## monoclinic MnFeCoNi intermetallic in P2/m, No. 10
MEAM (force field) results
volume: 11.5 Å³/atom

## GeBiSbTe4, freestanding sheet, +0.5% biaxial strain in its plane
revPBE results
energy relative to the unstrained cell: 0.275 meV/atom
mean in-plane stress, positive in tension: 0.484 N/m
hole mass (harmonic mean over directions): 0.357 m_e

## trigonal Ga4TeSe2S in P3m1, No. 156, -1.2% biaxial strain in the (0001) plane
LDA results
energy relative to the unstrained cell: 2.509 meV/atom
mean in-plane stress, positive in tension: -1.435 GPa

## CaHBr in P4/nmm, +1% biaxial strain in the (001) plane
SevenNet-l3i5+D3(BJ) (machine-learned potential) results
volume: 19.3 Å³/atom
experiment: unstrained CaHBr (P4/nmm): volume 19.62 Å³/atom (diffraction)

## trigonal calcium magnesium antimonide (CaMg2Sb2) in P-3m1, No. 164, -1.2% uniaxial strain along [1-100]
PBE results
lowest optical phonon at the zone centre (negative if imaginary): 75.25 cm⁻¹
mean electronic relative permittivity: 10.66
long-wavelength refractive index (mean over directions): 3.265

## wurtzite SiGe, -2.4% biaxial strain in the (11-20) plane
PET-OMAD-S (machine-learned potential) results
energy relative to the unstrained cell: 12.05 meV/atom
mean in-plane stress, positive in tension: -3.865 GPa

## monoclinic Ru2GeSi in P21, No. 4, +1.5% uniaxial strain along [010]
HSE06 results
remark: doubtful: the step to a band edge, which was taken from another method's bands, may not hold here
calculated band gap: 0.54 eV
experiment: unstrained RuSi0.5Ge0.5 (alloy, P213): band gap 0.2 eV (electrical transport)

## rhombohedral chromium selenide (Cr2Se3) in R-3, No. 148
SCAN results
remark: doubtful: the gap is so narrow that the bands may be crossed or inverted
calculated smallest direct gap: 0.084 eV

## ZnS in P3m1, -1.2% biaxial strain in the (0001) plane
PBE results
volume: 19.8 Å³/atom
experiment: unstrained ZnS (P63mc): volume 19.81 Å³/atom (diffraction)

## A15 AlMo3 in Pm-3n, No. 223, -2.4% biaxial strain in the (001) plane
PBEsol results
density of states within about 0.2 eV of the Fermi level: 0.387 states/eV per atom
energy relative to the unstrained cell: 30.11 meV/atom
mean in-plane stress, positive in tension: -13.91 GPa

## CsCl-type MgPd in Pm-3m, No. 221
MACE-MPA-0 (machine-learned potential) results
longitudinal speed of sound in a polycrystal: 4.431 km/s
transverse speed of sound in a polycrystal: 2.239 km/s
elastic Debye temperature: 296.2 K

## cubic IrSn2 intermetallic in Fm-3m, No. 225
rSCAN results
volume: 21.5 Å³/atom
experiment: volume 21.22 Å³/atom (diffraction)

## rhombohedral Al3InP2Sb2 in R3m, No. 160
HSEsol results
calculated smallest direct gap: 1.100 eV

## rhombohedral lithium silver chloride (LiAgCl2) in R-3m, No. 166, +1.6% uniaxial strain along [1-100], other dimensions held
PBEsol results
mean distance to the nearest neighbour: 2.615 Å
shortest distance from Ag to its first shell of neighbours: 2.724 Å
longest distance from Ag to its first shell of neighbours: 2.732 Å

## trigonal InBSb2 in P3m1, No. 156
PET-OMat-S (machine-learned potential) results
lowest optical phonon at the zone centre (negative if imaginary): 43.77 cm⁻¹

## SnGeSi2O8 in C2, +2.4% biaxial strain in the (100) plane, other dimensions held
MACE-MPA-0 (machine-learned potential) results
energy relative to the unstrained cell: 2.920 meV/atom
mean in-plane stress, positive in tension: 1.183 GPa

## rock salt RbH, -0.75% biaxial strain in the (001) plane
r²SCAN results
remark: doubtful: the differences between the cells may be largely numerical noise or rounding
mean electron effective mass: 0.48 m_e

## orthorhombic potassium copper arsenide (K2CuAs) in Cmcm, No. 63, -0.75% biaxial strain in the (001) plane
PBE results
lattice constant a: 10.08 Å
lattice constant b: 7.565 Å
lattice constant c: 6.000 Å
density: 3.147 g/cm³
mean distance to the nearest neighbour: 2.877 Å
shortest distance from Cu to its first shell of neighbours: 2.355 Å

## cubic BiTiBaNaO6 in F-43m, No. 216
TPSS results
mean electron effective mass: 0.35 m_e

## thortveitite-type Zn2P2O7, at 3 GPa
PBE results
mean electron effective mass: 0.42 m_e

## cubic MnCoSn2 intermetallic in Fm-3m, No. 225
LDA results
remark: not the ground state
density of states within about 0.2 eV of the Fermi level: 1.572 states/eV per atom
mean Fermi velocity: 2.083 10⁵ m/s
spin polarisation near the Fermi level: -43.03 %
largest spin moment on one atom: 2.288 μB

## tetragonal VLuN2F2 in P-4m2, No. 115
PBE results
remark: doubtful
mean electron effective mass: 1.43 m_e

## yavapaiite-type MoBaP2O8
PBEsol results
shortest distance from Ba to its first shell of neighbours: 2.791 Å
longest distance from Ba to its first shell of neighbours: 3.150 Å

## Nb2WMo2 in C2/m, +2.4% uniaxial strain along [010]
PBEsol results
volume: 16.3 Å³/atom